Computed values

Within MACE-MPA-0 (machine-learned potential), Mg<sub>3</sub>La<sub>3</sub>Sc<sub>3</sub>Cd<sub>2</sub>In [Imm2] is found to have a V/N of 26.7 Å3/atom. BaO3 [Aea2] was studied in r²SCAN+D3(BJ), where its V/N equals 16.5 Å3/atom. Rb<sub>2</sub>Li<sub>2</sub>SSe [P4mm] was studied in GGA-PBEsol, where its V/N equals 24.2 Å3/atom. Within r²SCAN, PdAu<sub>7</sub> [Fm-3m] is found to have a V/N of 17.2 Å3/atom. D03 Fe<sub>3</sub>Si (-1.6% axial strain in the [001] direction) was studied in GGA-PBEsol, where its V/N equals 10.5 Å3/atom. Experiment gives unstrained Fe3Si (Fm-3m) a volume of 11.24 Å³/atom (diffraction). Within PET-OMAD-S (machine-learned potential), NaHClBr [Cm] (+0.75% biaxial strain in the (100) plane) is found to have a V/N of 25.7 Å3/atom. Within LDA, SrTe<sub>2</sub> [I4/mcm] is found to have a V/N of 32.2 Å3/atom. V<sub>5</sub>Si [Cmmm] was studied in SOGGA, where its V/N equals 12.7 Å3/atom. Within MACE-MPA-0 (machine-learned potential), As<sub>2</sub>O<sub>3</sub> [P31c] (under 7.5 GPa pressure) is found to have a V/N of 13.2 Å3/atom. Experimentally, As2O3 (P21/c) at ambient pressure has a volume of 16.25 Å³/atom (100 K, diffraction). CaBi<sub>2</sub>SnO<sub>6</sub> [R3] (under 6 GPa pressure) was studied in GGA-PBEsol, where its V/N equals 13.8 Å3/atom. IrNiGe<sub>2</sub> [Pmc2<sub>1</sub>] was studied in GGA-PBEsol, where its V/N equals 14.3 Å3/atom. Within PET-OMat-S (machine-learned potential), NiGeO<sub>3</sub> [R3c] (remark: not the ground state) is found to have a V/N of 9.8 Å3/atom. Within OFR2, MgNi<sub>2</sub>P<sub>2</sub> [Fmmm] is found to have a V/N of 13.0 Å3/atom. Within GGA-PBEsol, Ga<sub>2</sub>Al<sub>2</sub>As<sub>3</sub>Sb [C2] is found to have a V/N of 24.2 Å3/atom. In<sub>4</sub>AsBi<sub>3</sub> [P-43m] was studied in SevenNet-0 (machine-learned potential), where its V/N equals 37.6 Å3/atom. Within BEEF-vdW, TeO2 [C2] (at 4.5 GPa) is found to have a V/N of 14.7 Å3/atom. Measurements on TeO2 (P41212) at ambient pressure find a volume of 14.70 Å³/atom (diffraction). V<sub>8</sub>N [Fm-3m] was studied in r²SCAN, where its V/N equals 12.7 Å3/atom. rock-salt NbC ((110) plane strained biaxially by +2%) was studied in LDA, where its V/N equals 11.3 Å3/atom. Measurements on unstrained NbC (Fm-3m) find a volume of 11.16 Å³/atom (diffraction). Within LDA, ordered Sn<sub>0.5</sub>Si<sub>0.125</sub>Ge<sub>0.375</sub> [Pmm2] is found to have a V/N of 27.8 Å3/atom. ordered Sr<sub>0.5</sub>Ca<sub>0.5</sub>I<sub>2</sub> [Cmmm] was studied in PBEsol+D3(BJ), where its V/N equals 42.3 Å3/atom. K<sub>2</sub>CaIBr<sub>3</sub> [Cm] (+1% axial strain in the [010] direction) was studied in r²SCAN, where its V/N equals 35.3 Å3/atom. GaAlNAs [Pmn2<sub>1</sub>] was studied in MACE-MPA-0 (machine-learned potential), where its V/N equals 16.5 Å3/atom. KNaYScTe4 [P2/m] was studied in LDA, where its V/N equals 30.3 Å3/atom. tilasite (CaMgAsO<sub>4</sub>F) (under 4 GPa pressure) was studied in r²SCAN+D3(BJ)-ATM, where its V/N equals 11.6 Å3/atom. In experiments on CaMgAsO4F (C2/c) at ambient pressure, the volume is 12.11 Å³/atom (diffraction).